A (110) slab of FeRh$_5$Ga$_4$ (space group P4/mmm, tetragonal) (8.4 Å film) was studied in DFT-HSE06, where its net spin moment equals 0.45 μ_B/atom.
Within HSE06+D3, a nanosheet of ordered W$_{0.5}$Mo$_{0.5}$SSe (space group C2/m, monoclinic) (3 layers) is found to have a calculated direct band gap of 2.120 eV. In experiments on W0.5Mo0.5SSe (alloy, P63/mmc), the optical gap is 1.74 eV (nanostructure, UV-Vis absorbance).